DFT results

ordered Sc0.5In0.5N (R-3m, rhombohedral), +1% equibiaxial strain in (10-10) | LDA | calculated direct gap E_g,dir 2.406 eV
ZrSn2S6 (C2/m) | GW (G0W0@PBE) | calculated direct gap E_g,dir 1.870 eV
zinc-blende SnS | mBJ+SOC | calculated direct gap E_g,dir 1.174 eV; vs experiment: SnS (orthorhombic layered Pmcn, Pnma): smallest direct gap = 1.29 eV (300 K, polarised photoluminescence)
Ga4SnSiO10 (Amm2) | HSE06@PBE | calculated direct gap E_g,dir 4.318 eV
2H-CuInO2 (P63/mmc), -3.6% biaxial strain in the (0001) plane | GW (G0W0@PBE) | calculated direct gap E_g,dir 1.973 eV
KFeS2 (C2, monoclinic), with the lattice vectors of KFeSe2 | PBE | calculated direct gap E_g,dir 0.772 eV
ScGe2SbTe5 (P3m1, trigonal), -1.5% equibiaxial strain in (0001) | GLLB-SC | calculated direct gap E_g,dir 0.699 eV
wurtzite ZnS (P63mc), +1% biaxial strain in the (10-10) plane | HSE06@PBE | calculated direct gap E_g,dir 3.084 eV; vs experiment: unstrained ZnS (2H, P63mc): band gap = 3.91 eV (2 K, gap at Gamma)
Ge2In2O5 (P-3m1, trigonal) | PBE0 | calculated direct gap E_g,dir 1.891 eV
GeSb2Te4, two-dimensional structure | rev-vdW-DF2 | calculated direct gap E_g,dir 0.553 eV
PbHfO2S (Pmm2, orthorhombic) | mBJ | calculated direct gap E_g,dir 2.223 eV
Cd2BeS2Se (Imm2, orthorhombic) | PBE | calculated direct gap E_g,dir 1.525 eV